Simulation summary

We ran DFT-HSE06 on AuTi2As3 in P-4m2 and found that its calculated bandgap is 0.00 eV. We ran DFT-HSE06 on ordered SrBr0.75Cl1.25 in Pm (+5.4% shear strain between [100] and [010]) and found that its calculated bandgap is 6.17 eV. When WSe3 in Pm-3m (+0.8% biaxial strain in the (001) plane) is calculated with DFT-PBEsol, the calculated bandgap is 0.00 eV. When MgMoO4 in Cmcm is calculated with DFT-HSE06, the calculated bandgap is 5.44 eV. As measured, MgMoO4 (C2/m) has an optical gap of 4.97 eV (the energy at which the edge's Urbach tails converge, from 100 to 500 K, by optical absorption, on a single crystal). We ran DFT-HSE06 on Ti5Mo3 in Im-3m and found that its calculated bandgap is 0.00 eV. Measurements on Ti0.625Mo0.375 (alloy, bcc, Im-3m) find a band gap of 0 eV (a metal, no gap). When KBaSrLa3Ca6 in I4mm is calculated with DFT-HSE06, the calculated bandgap is 0.00 eV. We ran DD-r²SCANH on AgZnSbO4 in I-4 and found that its calculated bandgap is 3.42 eV. When α-HgS is calculated with evGW@r²SCAN, the calculated bandgap is 2.35 eV. In experiments on it, the band gap is 2.0 eV (red form). When HfNbC2 in Pmmn is calculated with DFT-r2SCAN, the calculated bandgap is 0.00 eV. We ran WC on Cu2CdSiS2Se2 in Fmm2 (at 1 GPa) and found that its calculated bandgap is 0.67 eV. We ran HSE06+D3 on CSe in Pnma and found that its calculated bandgap is 4.20 eV. We ran DFT-HSE06 on AgBO2 in I-42d and found that its calculated bandgap is 2.88 eV. When NiSnSb in F-43m is calculated with DFT-HSE06, the calculated bandgap is 0.00 eV. We ran HISS+SOC on Al2Ga2N3As in P3m1 and found that its calculated bandgap is 0.00 eV. When TiMnCoSn in F-43m (-1.5% biaxial strain in the (001) plane) is calculated with HISS, the calculated bandgap is 1.19 eV. When HfNiP in P-6m2 (+2.4% biaxial strain in the (0001) plane, other dimensions held) is calculated with DFT-HSE06, the calculated bandgap is 0.00 eV.